CsCl-type ruthenium monoaluminide | DFT-PBE | lattice constant a 3.003 Å | theoretical density 7.849 g cm⁻³ | average nearest-neighbor distance 2.601 Å [experiment: a = 2.992 Å (diffraction), density 7.95 g/cm³ (B2)]
InGaP2 [P-4m2] | DFT-PBE | lattice constant a 4.044 Å | c-axis length 11.52 Å | theoretical density 4.345 g cm⁻³ | average nearest-neighbor distance 2.465 Å
InGa3Al2N6 [Cm], -1% biaxial strain in the (001) plane | DFT (r2SCAN) | lattice constant a 16.64 Å | b-axis length 3.175 Å | c-axis length 5.238 Å | theoretical density 5.544 g cm⁻³ | average nearest-neighbor distance 1.917 Å | min. Ga–1NN distance 1.892 Å
MgZnAl4O8 [F-43m] | DFT-PBEsol | lattice constant a 8.102 Å | theoretical density 4.067 g cm⁻³ | average nearest-neighbor distance 1.923 Å